Calculated properties

Formula & Symmetry & System & Theory & Remark & Result & lab value \\
\hline
Mo₂W₂S₃Se₅ & P3m1, no. 156 & In_{W} defect (next to 6 Se), 1 in every 6 substituted & revPBE & doubtful: it includes the strain energy of another functional's geometry & substitutional energy 3.74 eV & - \\
Zr₆P₂O & C2/m, no. 12 & V_{P}⁰ defect, cell size N_atoms = 27 & DFT-PBEsol & - & average DOS within approximately ±0.4 eV of the Fermi level 0.742 states/eV per atom & - \\
AlN & - & (001) film, about 8 Å thick, with In for the outermost Al & rSCAN & - & ionization potential (IP) 1.89 eV & - \\
GaIn₃Te₃Se & Immm, no. 71 & - & DFT-PBEsol & - & average DOS within approximately ±0.4 eV of the Fermi level 0.389 states/eV per atom & - \\
VLa₃O₆ & P-62m, no. 189 & - & DFT-r2SCAN & - & cell parameter a 7.217 angstrom; lattice parameter c 4.462 angstrom; ρ_calc 4.650 g/cm^3; ⟨dNN⟩ 2.137 angstrom; avg. distance from V to its 3 NNs 1.867 angstrom & - \\
TiZrSi₂ & P2₁/m, no. 11 & (010) slab, film 5.6 angstroms in thickness & rVV10 & - & electron work function 4.09 eV & - \\
P2-type sodium cobalt oxide & - & (11-20) slab, film 7.3 angstroms in thickness & DFT-PBE & - & ⟨dNN⟩ 1.973 angstrom; slab thickness between the outermost nuclei 6.834 angstrom; shortest interatomic distance d_min 1.834 angstrom & - \\
Pb₄Cs₄BrCl₁₁ & Pm, no. 6 & - & DFT-PBEsol & - & ρ_calc 4.647 g/cm^3; ⟨dNN⟩ 2.946 angstrom; cell parameter a 9.190 angstrom; lattice constant b 4.426 angstrom; lattice parameter c 16.08 angstrom; angle between the a and c axes of the conventional cell 90.13 deg & - \\
yuanjiangite (SnAu) & - & - & SevenNet-l3i5 (machine-learned potential) & - & enthalpy of formation -0.19 eV per atom & formation enthalpy = -30.5 kJ/mol (at 273 K, by metal solution calorimetry) \\
TiZr₃HfN₅ & R3m, no. 160 & V_{N}⁰ defect (site 1 of 5), 40-atom cell, chemical potentials of the pure elements & DFT-PBEsol & doubtful: it includes the strain energy of another functional's geometry & energy of formation 3.74 eV & - \\
CdHg₂Te₃ & C2, no. 5 & - & RPBE & - & computed band-gap energy 0.71 eV & - \\
InAl₃P₂As₂ & P1, no. 1 & - & DFT-r2SCAN & - & avg. distance from Al to its 4 NNs 2.424 angstrom & - \\
NbAsP & C2/m & (100) surface, 7.9 Å film & DFT-PBEsol & - & E_surf 2.32 J m⁻² & - \\
Mo₂S₃Se & R3m, no. 160 & substitutional vanadium impurity at the molybdenum site (next to 6 S), 1 in every 8 substituted & PBE+D3(BJ) & - & substitutional energy -0.05 eV & - \\
CdPb₃S₄ & R-3m, no. 166 & (11-20) slab, film 4.1 angstroms in thickness & DFT-PBE & - & E_surf 0.17 J m⁻² & - \\
germanium diselenide & Fdd2, no. 43 & (010) slab, film 15.7 angstroms in thickness & TPSS & - & electron affinity 4.35 eV & - \\
Si₅C & P3m1, no. 156 & (11-20) slab, film 7.2 angstroms in thickness & DFT-PBEsol & - & electron work function 4.77 eV & - \\
TaSiC₂ & R3m, no. 160 & Sb_{Si} defect, 1 in every 16 substituted & DFT-r2SCAN & - & average DOS within approximately ±0.4 eV of the Fermi level 0.297 states/eV per atom & - \\
In₉Ni₂K & P6/mmm, no. 191 & - & DFT-PBEsol & - & average DOS within approximately ±0.4 eV of the Fermi level 0.346 states/eV per atom & - \\
manganese selenide & C2/m, no. 12 & Cl_{Se} defect, biaxial ε∥ = +2% on (11-20), doping level 1/18 & DFT-PBEsol & doubtful & net spin magnetic moment per cell 0.001 μ_B; maximum local spin moment 4.066 μ_B & - \\
Ti₂ZrPb₃O₉ & P4mm, no. 99 & N_{O} defect (site 6 of 6), 1 in every 18 substituted & DFT-PBE & - & substitutional energy 4.92 eV & - \\
MoNbSe₃Te & P3m1, no. 156 & Fe_{Nb} defect, 1 in every 4 substituted & r²SCAN+rVV10 & - & cell parameter a 3.408 angstrom; lattice parameter c 13.28 angstrom; doped-site bond distance d_avg, averaged over the 6 nearest neighbours 2.543 angstrom; relative change in volume per atom -1.706 % & - \\
VTa₂C₃ & I4/mmm, no. 139 & Sc_{Ta} defect, doped with 10% scandium & DFT-r2SCAN & - & average DOS within approximately ±0.4 eV of the Fermi level 0.378 states/eV per atom & - \\
rocksalt strontium oxide & Fm-3m, no. 225 & V_{Sr}⁰ defect, cell size N_atoms = 32 & DFT-PBE & - & mean radial displacement of the defect's first coordination shell (positive outward) 0.198 angstrom; largest displacement of a host atom 0.198 angstrom & - \\